First-principles data

- B2 zirconium cobalt: r2SCAN cell volume per atom 16.5 Å^3/atom; vs measured: volume = 16.29 Å³/atom (diffraction)
- Ni5Ir3 (P4/mmm): r2SCAN cell volume per atom 12.1 Å^3/atom
- Ca₂MgPd₃Ga₄ (P4̄m2, No. 115): r2SCAN cell volume per atom 19.4 Å^3/atom
- LaScMg₄ (F4̄3m, No. 216): r2SCAN cell volume per atom 25.8 Å^3/atom
- Ca₂Ni₂Ge₂N (C2/m, No. 12): r2SCAN cell volume per atom 16.4 Å^3/atom
- CaTi4Te8 (R-3m): r²SCAN+rVV10 cell volume per atom 29.6 Å^3/atom
- K₂VF₅ (Immm, No. 71): r²SCAN+U cell volume per atom 16.5 Å^3/atom
- CrAs₃ (Im3̄, No. 204): r2SCAN cell volume per atom 20.3 Å^3/atom
- K2Cu4Sc4S9 (C2/m): r2SCAN cell volume per atom 19.1 Å^3/atom
- Y₂HfZrAs₄ (P2/m, No. 10): r2SCAN cell volume per atom 22.1 Å^3/atom
- C₉H₆FNO₃S (P1̄, No. 2): r²SCAN+rVV10 cell volume per atom 10.3 Å^3/atom; vs measured: volume = 11.53 Å³/atom (298 K, diffraction)
- Ca₂Cu₇Al (P4̄m2, No. 115): r2SCAN cell volume per atom 16.4 Å^3/atom